Simulation summary

| formula | symmetry | case | theory | remark | result | measured |
|---|---|---|---|---|---|---|
| YCoC2 | Amm2 | (010) surface, 4.5 Å film | DFT-PBE | doubtful | density of states within about 0.2 eV of the Fermi level 0.306 states/eV per atom | - |
| GaIn2P2As | Imm2 | - | PET-OMAD-S+D3(BJ) (machine-learned potential) | - | volume 23.8 Å³ per atom | - |
| LiLaCdP2 | Pmmm | - | PET-OMAD-S (machine-learned potential) | - | shear modulus (Hill average) 31.43 GPa; Young's modulus (Hill average) 81.13 GPa; Poisson's ratio (Hill average) 0.291 | - |
| wurtzite InSb | P63mc | (11-20) surface, 11.4 Å film | DFT (LDA) | - | electron affinity 4.08 eV | InSb (F-43m): electron affinity = 4.59 eV |